First-principles data

Experiment gives CaFe2O4 (Pnma) a bulk modulus of 159 GPa (single crystal, single-crystal X-ray diffraction under pressure).
Q: What does r2SCAN+U give for calcium ferrite [P-6, no. 174]?
A: The K0 is 172 GPa.